When KLiBeH4 (P6_3, no. 173) is calculated with r2SCAN, the cell volume per atom is 12.4 Å3/atom.
We ran r2SCAN+rVV10 on baddeleyite-type TiO2 (P2_1/c, no. 14) and found that its cell volume per atom is 9.6 Å3/atom. When it is measured, the volume is 8.68 Å³/atom (diffraction).
When LaNi2 (P6/mmm) is calculated with r2SCAN, the cell volume per atom is 19.1 Å3/atom. In experiments on LaNi2 (Fd-3m), the volume is 16.29 Å³/atom (diffraction).
We ran r2SCAN on Li2SnGe2 (P4/mbm) and found that its cell volume per atom is 18.3 Å3/atom.
We ran r2SCAN on Ta2GaC MAX phase and found that its cell volume per atom is 14.2 Å3/atom.
When bct-BN is calculated with r2SCAN+D4, the cell volume per atom is 6.1 Å3/atom. Experiment gives BN (F-43m) a volume of 5.91 Å³/atom (diffraction).
When TeO2 (P212121) is calculated with r2SCAN+D4, the cell volume per atom is 15.4 Å3/atom. Measurements on it find a volume of 15.23 Å³/atom (diffraction).
We ran r2SCAN+rVV10 on Li3BN2 (C2/m, no. 12) and found that its cell volume per atom is 9.1 Å3/atom. In the lab, Li3BN2 (P42/mnm) shows a volume of 9.45 Å³/atom (diffraction).
When CdSb2S3Br2 (P2_1/m, no. 11) is calculated with r2SCAN+D4, the cell volume per atom is 26.8 Å3/atom.
We ran r2SCAN on LuBi(BO3)2 (R-3) and found that its cell volume per atom is 12.1 Å3/atom.
We ran r2SCAN on Ti2CoCu (P4/mmm, no. 123) and found that its cell volume per atom is 13.9 Å3/atom.
We ran r2SCAN on NbAsSe (Immm, no. 71) and found that its cell volume per atom is 19.0 Å3/atom.
We ran r2SCAN on ordered Na0.5Li1.5Ge (P6_3/mmc, no. 194) and found that its cell volume per atom is 18.9 Å3/atom.
When LiLaSb2 (I4/mmm, no. 139) is calculated with r2SCAN, the cell volume per atom is 27.0 Å3/atom.
We ran r2SCAN+rVV10 on HgTl3Bi (R3m) and found that its cell volume per atom is 29.0 Å3/atom.
We ran r2SCAN on BeCN2 (R3m, no. 160) and found that its cell volume per atom is 8.7 Å3/atom.